Mo6Co7 (R-3m): calculated and measured properties

Lattice constant c: measured: 25.615 Å (μ (Fe7W6 type), single crystal, X-ray diffraction); 25.61 Å (μ); 25.65 Å (rhombohedral) | calculated: PBEsol 25.13 Å; r2SCAN 25.56 Å
Lattice constant a: measured: 4.761 Å (D8_5); 4.762 Å (μ); 4.767 Å (W6Fe7 type (D8_5), ideal composition, hexagonal axes, X-ray diffraction) | calculated: r2SCAN 4.755 Å; PBEsol 4.688 Å
Volume: measured: 12.90 Å³/atom (diffraction) | calculated: PBEsol 12.26 Å³/atom; SevenNet-0 (machine-learned potential) 12.77 Å³/atom; r2SCAN+rVV10 12.72 Å³/atom; HSE06 13.12 Å³/atom; r2SCAN 12.83 Å³/atom; EAM (force field) 13.62 Å³/atom; PBE 12.71 Å³/atom; SevenNet-l3i5 (machine-learned potential) 12.78 Å³/atom; MACE-MPA-0 (machine-learned potential) 12.6 Å³/atom; PET-OMat-S (machine-learned potential) 12.64 Å³/atom